| Crystal | Symmetry | Case | experiment | Functional | Remark | Result |
|---|---|---|---|---|---|---|
| orthorhombic perovskite ScVO3 | - | - | - | HSE | - | calculated lowest direct bandgap 2.73 eV |
| orthorhombic Nd2Nb3Si4 (neodymium niobium silicide) | Pnma | - | - | r²SCAN | - | density 6.58 g cm⁻³; energy above the lowest-energy combination of other phases -7 meV/atom; DOS at the Fermi level 0.32 per eV per atom |
| β-NaFeO2-type lithium selenoindate(010) surface | - | - | - | G₀W₀@r²SCAN, with the vacuum from r²SCAN | - | IP (G0W0) 7.34 eV; electron affinity χ at the G_0W_0 level 4.20 eV |
| Ti3O5 | C2/m | - | volume 10.93 Å³/atom (diffraction) | r²SCAN+rVV10 | - | volume per atom 10.8 Å³/atom |
| C6O10N10F2 | P21/c | (010) surface | - | r²SCAN+rVV10 | - | E_surf 0.15 J m-2 |
| L12 Ni3Ge | - | - | - | r²SCAN | - | volume per atom 11.0 Å³/atom |
| CoSn | P6/mmm | - | - | RPBE | on (0001) | RPBE electric double-layer capacitance 16.4 μF/cm²; zero-charge potential calculated with the RPBE functional -0.44 V |
| orthorhombic Ba2Ge2Se5 | Pnma | - | - | HSE | - | calculated bandgap 2.01 eV |
| triclinic Pd13Ge2 (palladium germanide) | P-1 | - | - | r²SCAN | - | density 11.31 g cm⁻³; energy above the lowest-energy combination of other phases 32 meV/atom; cohesive energy 4.28 eV atom⁻¹; DOS at the Fermi level 0.65 per eV per atom |
| monoclinic ZnTa2N4 (zinc tantalum nitride) | Cc | spin-unpolarized | - | r²SCAN | - | volume per atom 12.0 Å³/atom |
| Co10Ge3O16 | R-3m | - | - | HSE | - | highest magnetic moment on any atom 2.64 μB; saturation magnetization 0.00 T; magnetic energy difference ΔE = E_other − EFM (lowest-energy other order) -29 meV per magnetic atom |
| monoclinic ordered Hf0.5Zr0.5O2 | P2_1 | - | - | r²SCAN | - | heat of formation -3.77 eV atom⁻¹ |
| orthorhombic Sc6Mg5Hg intermetallic | Cmmm | - | - | r²SCAN+rVV10 | - | elongation of the Wulff shape 1.02; flatness of the Wulff construction 1.001; mean surface energy of the equilibrium morphology 1.22 J m-2; formation energy ΔEf for a 5 nm crystallite 0.098 eV atom⁻¹; sphericity of the Wulff shape 0.94 |
| LiIn(CN2)2 | Pbcn | (010) surface | - | r²SCAN | - | E_surf 0.58 J m-2 |
| monoclinic Cu8In7GaSe8S8 | C2 | - | - | HSEsol | - | volume per atom 22.0 Å³/atom |
| tetragonal Ba3Ho2O5Cl2(001) surface | I4/mmm | - | - | r²SCAN | 4f levels left out | ionization potential 5.78 eV |
| orthorhombic Sc2ZrN3 (scandium zirconium nitride) | Immm | Cl_i center | - | r²SCAN | with one N atom pushed out of its site | ΔV_rel(Cl_i) 21.6 Å^3 |
| tetragonal Cd8Zn23CoTe32 (cadmium zinc cobalt telluride) | P-42m | - | - | GGA-PBEsol | - | density 5.80 g cm⁻³; energy above the lowest-energy combination of other phases 29 meV/atom |
| monoclinic nickel metasilicate (NiSiO3) | C2/c | - | - | r²SCAN+U | or more | minimum directional electron effective mass 50.00 m_0; largest principal value of the conduction-band effective mass tensor 50 m_0; mh* along the heaviest direction 50 m_0 |
| Sc4Si2N | Pbam | - | - | r²SCAN | - | density 3.28 g cm⁻³; energy above the lowest-energy combination of other phases 260 meV/atom; cohesive energy 5.26 eV atom⁻¹; DOS at the Fermi level 0.58 per eV per atom |
| tetragonal ordered Hf0.5Ti0.5O2 | P-42_1m | - | - | r²SCAN | - | volume per atom 11.5 Å³/atom |
| monoclinic Ti5Ta2Nb5 intermetallic | C2/m | (11-2) facet | - | r²SCAN | - | workfunction 3.63 eV |
| rhombohedral Rh3InSnSe2 (rhodium indium tin selenide) | R-3m | - | - | r²SCAN+rVV10 | - | heat of formation -0.50 eV atom⁻¹ |
| AuCu3-type uranium trialuminide | - | - | - | r²SCAN | - | shear modulus G 69 GPa; Young's modulus 164 GPa |